DFT results

BaSrMn₂Sn₂Sb₂ (Amm2) by MACE-MPA-0 (machine-learned potential) -> bulk modulus 43 GPa
Ga₃AlBN₅ (R3m) by HISS+SOC -> mean electron effective mass 0.32 electron masses
In₇NAs₆ (R3) by r²SCAN+D3(BJ)-ATM -> formation energy -0.29 eV per atom
Si2S3O (C2), +3% biaxial strain in the (010) plane, other dimensions held by HSE12s -> lowest optical phonon at the zone centre (negative if imaginary) 93.51 cm⁻¹
InAl₃P₂As₂ (Amm2), +1.2% uniaxial strain along [100] by GFN1-xTB (tight binding) -> energy relative to the unstrained cell 0.755 meV/atom, uniaxial stress, positive in tension 0.891 GPa
Zr₆PtCu (Pm-3) by DFT-PBEsol -> formation energy -0.30 eV per atom
TiPt₂Se₄Te₂ (P-3m1) by r²SCAN+D3(BJ) -> lattice constant a 3.790 Å, lattice constant c 16.60 Å, density 8.116 g/cm³, mean distance to the nearest neighbour 2.585 Å, shortest distance from Pt to its first shell of neighbours 2.546 Å, longest distance from Pt to its first shell of neighbours 2.626 Å
LaYSn₂ (P4/mmm), on the lattice of LaYAl2 by HISS -> density of states within about 0.2 eV of the Fermi level 0.900 states/eV per atom, mean Fermi velocity 3.820 10⁵ m/s
NaGaS2 (I-42d) by DFT-PBEsol -> elastic Debye temperature 234.8 K
CaZnAl₂ (R-3m) by r²SCAN-L -> volume 21.7 Å³ per atom
CdHg₄SeTe₄ (R3m), +4.5% biaxial strain in the (11-20) plane, other dimensions held by DFT-PBEsol -> energy relative to the unstrained cell 36.56 meV/atom, mean in-plane stress, positive in tension 3.529 GPa
nickel disilicide (NiSi₂) (Fm-3m), +4.5% shear strain between [110] and [001] by optB88-vdW -> density of states within about 0.2 eV of the Fermi level 0.313 states/eV per atom, mean Fermi velocity 6.759 10⁵ m/s, energy relative to the unstrained cell 4.823 meV/atom, shear stress 2.782 GPa
Zn4HgTe5 (R3m), on the lattice of Cd4HgTe5 by MACE-MPA-0 (machine-learned potential) -> lowest optical phonon at the zone centre (negative if imaginary) 24.14 cm⁻¹
Ga3Al4P6As (R3m), on the lattice of Ga3Al4P6Sb by HSEsol+SOC -> calculated smallest direct gap 2.071 eV
Co₄Ni₄AsP₃ (I4mm), at 5 GPa by DFT-HSE06 -> calculated band gap 0.00 eV
MgAlBF₈ (Cm) by HSE06+D3(BJ) -> volume 12.9 Å³ per atom
Hg3PClI2 (Pm) by DFT-r2SCAN -> mean electron effective mass 0.16 electron masses
Ta2Nb3Mn (R-3m) by MACE-MPA-0 (machine-learned potential) -> elastic constant C44 44.67 GPa, Poisson's ratio (Hill average) 0.368, longitudinal speed of sound in a polycrystal 4.804 km/s, transverse speed of sound in a polycrystal 2.194 km/s, elastic Debye temperature 283.9 K
InGaO₃ II, -2.25% uniaxial strain along [11-20] by DFT-PBEsol -> lowest optical phonon at the zone centre (negative if imaginary) 80.85 cm⁻¹, mean electronic relative permittivity 4.578, long-wavelength refractive index (mean over directions) 2.140
RbCsPb₂As₂ (C2/m) by DFT-r2SCAN -> mean distance from the Pb site to its 3 nearest neighbours 2.834 Å
Cd₃HgS₃Te (P3m1) by DFT-PBEsol -> bulk modulus 54 GPa
Hf₂WN (Immm) by r²SCAN+SOC -> formation energy -0.62 eV per atom
CdZn₃Se₃Te (Pmm2), +2.4% uniaxial strain along [010], other dimensions held by r²SCAN-L -> calculated band gap 1.01 eV
AgAl₂Te₃I (Cm) by MACE-MPA-0 (machine-learned potential) -> volume 34.8 Å³ per atom
LT-TiPtGe, +1.5% biaxial strain in the (110) plane by evGW0@r²SCAN -> calculated smallest direct gap 2.202 eV
AcSCl (F-43m), -1% biaxial strain in the (111) plane by HSE12 (remark: without LO-TO splitting) -> highest zone-center phonon frequency 226 cm⁻¹
Ti₃W₅ (Im-3m) by DFT-r2SCAN -> density 13.90 g/cm³, mean distance to the nearest neighbour 2.742 Å, lattice constant a 6.332 Å, mean distance from the Ti site to its 8 nearest neighbours 2.742 Å
Ca₄Zn₄Si₃Ge (Imm2) by PET-OMat-S (machine-learned potential) -> bulk modulus 45 GPa
chalcostibite CuSbS2 (Pnma), -1.6% biaxial strain in the (001) plane by DFT-HSE06 (remark: without LO-TO splitting) -> highest zone-center phonon frequency 356 cm⁻¹ [lab value: CuSbS2 (orthorhombic chalcostibite, Pnma): highest zone-centre phonon = 332 cm⁻¹ (film, Raman spectroscopy)]
SiTe (Cmc21), -3% biaxial strain in the (010) plane, other dimensions held by PET-OMAD-S+D3(BJ) (machine-learned potential) (remark: doubtful: it relaxed to a cell whose proportions differ from the given one's by over 8%; without LO-TO splitting) -> highest zone-center phonon frequency 540 cm⁻¹
tantalum pentoxide (Ta₂O₅) (Cmmm) by WC -> calculated smallest direct gap 2.795 eV [lab value: Ta2O5 (Amm2): band gap = 4.0 eV (powder, diffuse reflectance)]
Nb₂Ti₂GeSi (P4mm) by DFT (LDA) -> volume 15.4 Å³ per atom